MgAg (R3̄m) by PET-OMAD-S (machine-learned potential) → cell volume per atom 18.1 A^3/atom; vs experiment: MgAg (Pm-3m): volume = 18.00 Å³/atom (diffraction)
Hf2ZrTiO8 (C222) by MACE-MPA-0+D3(BJ) (machine-learned potential) → cell volume per atom 13.6 A^3/atom